DFT results

As measured, Sc3In (P63/mmc) has an ordered moment of 0.051 μB (for Sc, magnetisation). Calculations on hexagonal Sc3In with revPBE+D3 yield a local spin moment on Sc of 0.36 μ_B.